Simulation summary

Compound	Space group	Case	Functional	Remark	Calculated band-gap energy [eV]	measured
ScAgZrSe4	Imma	-	PBE0	-	1.64	-
Ga₅N₂P₂As	Imm2, #44	under uniaxial strain of +1% in the [010] direction	evGW@r2SCAN	-	1.61	-
Sn₃SiC	Ima2, #46	-	LDA	-	0.00	-
ordered Al₂Te₀.₅Se₂.₅	C2, #5	-	GW (G0W0 from HSE06)	-	2.14	-
U₂Pd₂Sn	P4/mbm, #127	-	LDA	-	0.00	band gap 0 eV (a metal, no gap)
Zn₂HgN₆F₆	C2/m, #12	-	vdW-DF3-opt1	doubtful: the cell isn't fully relaxed	3.08	-
In₂CN₂O₂	P6₃/mmc, #194	-	GW (G0W0 from HSE06)	-	3.85	-
Al₂Fe₃Ge	R-3m, #166	-	WC	not the ground state	0.00	-
Ca₂PdH₄	I4/mmm, #139	-	GW (G0W0 from r2SCAN)	-	0.36	-
In6N2P3Sb	Pm	+1% biaxial strain in the (010) plane	HSE06	-	0.00	-
ZrS	P4/nmm	-3% biaxial strain in the (110) plane	GFN1-xTB (tight binding)	-	0.00	unstrained ZrS (NaCl type, Fm-3m): band gap 0 eV (a metal, no gap)
MgPb₃Se₂Te₂	Cmmm, #65	-	r²SCAN	-	0.61	-
CuAgSb₂S₄	Pmn2₁, #31	-	optB88-vdW	-	0.79	-
La₄IrRh₃Au₂	Cm, #8	+2.25% [100] uniaxial strain, lateral dimensions fixed	HSE06	-	0.00	-
Fe2AlB2	Cmmm	spins up-up-down	GGA-PBEsol	-	0.00	Fe2AlB2 (Cmmm): band gap 0 eV (metallic, no gap)
Ni₃GeSe₄	Fmm2, #42	-	PBEsol+DMFT	-	0.00	-